| Crystal | Space group | Case | Functional | Remark | Result | experiment |
|---|---|---|---|---|---|---|
| rhombohedral Sc2InAlN4 | R3m, no. 160 | C-on-N substitution (C_N) (next to 3 Al and 3 In), 1 out of 16 | TASK | - | calculated maximum gap around the Fermi energy 1.144 eV; calculated HOMO-LUMO energy gap ΔEHL 0.000 eV | - |
| NbW8 | - | (100) film, about 10 Å thick, with Mo for the outermost W | vdW-DF-C09 | doubtful | N(E) within ~0.2 eV of EF 0.907 states/eV per atom | - |
| orthorhombic LaCoPdP2 | Cmme, no. 67 | In-on-Pd substitution (In_Pd), 1 out of 6 | r2SCAN meta-GGA | - | N(E) within ~0.4 eV of EF 0.368 states/eV per atom | - |
| CaLaAgSi3 | Fmmm | - | DFT-LDA | - | N(E) within ~0.4 eV of EF 0.339 states/eV per atom | - |
| La6RhCo2 | P-31m | (11-20) surface, 10.4 Å film | r2SCAN meta-GGA | - | calculated energy band gap 0.00 eV | - |
| orthorhombic MgTiAu4 | Cmmm, no. 65 | - | GGA-PBEsol | - | volume 16.6 Å³ per atom | - |
| monoclinic Mg2VO3 | C2/m, no. 12 | neutral antisite Mg on the vanadium sublattice (Mg_V), 48-atom cell, chemical potentials of the pure elements | HSE06 hybrid DFT | doubtful: it includes the strain energy of another functional's geometry | defect formation enthalpy ΔHf 1.09 eV | - |
| orthorhombic LaAuZn2(001) surface | Cmcm, no. 63 | thickness t = 13.5 Å | r2SCAN+D3(BJ)-ATM | doubtful: it includes the strain energy of another functional's geometry | surface energy per unit area 1.26 J/m^2 | - |
| monoclinic Ta2NbCN2 | Cm, no. 8 | neutral Ta vacancy (V_Ta) (site 3 of 4), 36-atom host supercell | r2SCAN meta-GGA | - | mean outward relaxation of the nearest neighbours around the defect 0.157 Å; largest host-atom relaxation distance 0.198 Å | - |
| tetragonal Li2PbGeSe4 | I-42m, no. 121 | - | r2SCAN meta-GGA | - | formation enthalpy -0.86 eV atom⁻¹ | - |
| Sc3RuGa2Zn3 | P-62m | - | r2SCAN+SOC | - | volume 17.3 Å³ per atom | - |
| Ti2Cr2AlC3 MAX phase | - | Mn-on-Cr substitution (Mn_Cr), Mn doping level: 25% | GGA-PBEsol | - | N(E) within ~0.4 eV of EF 0.501 states/eV per atom; spin polarization ratio near the Fermi energy 3.38 %; net magnetic moment of the simulation cell (spin only) 4.12 μB; highest spin moment of any atom 1.596 μB | - |
| BaAuAgGe2 | I-4m2 | (100) surface, 9.1 Å film | r2SCAN+SOC | - | workfunction 3.67 eV | - |
| Nb6CN2 | - | (10-10)-oriented slab, film thickness ~9 Å, plane indexed on the ordered lattice, Ti replacing the outermost Nb atoms | r2SCAN meta-GGA | - | workfunction 2.95 eV | - |
| CsMnBr3 | P63/mmc | - | r2SCAN meta-GGA | not the ground state | volume 33.4 Å³ per atom | volume 32.76 Å³/atom (diffraction) |
| K2ThSnSe4 | P2/m | neutral Th-on-K antisite (site 2 of 2), 32-atom cell | r2SCAN+rVV10 | doubtful | net magnetic moment of the simulation cell (spin only) 0.166 μB; highest spin moment of any atom 0.039 μB | - |
| monoclinic lanthanum tantalate | - | K-on-La substitution (K_La), 1 out of 4 | PBEsol+SOC | doubtful: the moment doesn't fit the electron count, so bands are partly filled on this k-mesh | net magnetic moment of the simulation cell (spin only) 0.991 μB; highest spin moment of any atom 0.475 μB; maximum absolute local orbital moment 0.004 μB | - |
| Ta4VGe3 | I4/mcm | (101) surface, 11.1 Å film | GGA-PBEsol | - | surface energy per unit area 2.18 J/m^2 | - |
| tetragonal Ir4NiCuGa2 | P4/mmm, no. 123 | Pt-on-Ni substitution (Pt_Ni), 1 out of 4 | GGA-PBEsol | - | ΔE_sub 0.72 eV | - |
| rhombohedral Mg2YPd4Al | R-3m, no. 166 | - | HSE06 hybrid DFT | - | calculated energy band gap 0.00 eV | - |
| yttrium manganese aluminum sulfide (YMnAlS4) | Imma | neutral Y on the Mn site, simulation box of 28 atoms | r2SCAN meta-GGA | not the ground state | N(E) within ~0.4 eV of EF 0.098 states/eV per atom; spin polarization ratio near the Fermi energy -36.77 %; net magnetic moment of the simulation cell (spin only) 14.38 μB; highest spin moment of any atom 4.351 μB | - |
| hexagonal Nb4AlC2As(11-20) surface | P-6m2, no. 187 | thickness t = 4.8 Å | AM05 | - | calculated energy band gap 0.00 eV | - |
| WIr5Al4 | P4/mmm | - | PET-OMat-S (machine-learned potential) | without LO-TO splitting | highest phonon wavenumber at q = 0 (without LO–TO splitting) 432 cm-1 | - |
| triclinic PdO2F2 | P-1, no. 2 | neutral F vacancy (V_F) (site 2 of 2), 30-atom cell, chemical potentials of the pure elements | r2SCAN+rVV10 | - | defect formation enthalpy ΔHf 3.15 eV | - |